First-principles data

crystal & space group & case & method & atomic volume [Å³/atom] & lab value \\
\hline
Ni4SiGe3 & Pm & +2% uniaxial strain along [001] & PET-OMat-S (machine-learned potential) & 13.3 & - \\
alpha-GeSe & Pnma & +0.75% uniaxial strain along [001] & rev-vdW-DF2 & 23.7 & unstrained GeSe (Pnma): volume = 22.91 Å³/atom (diffraction) \\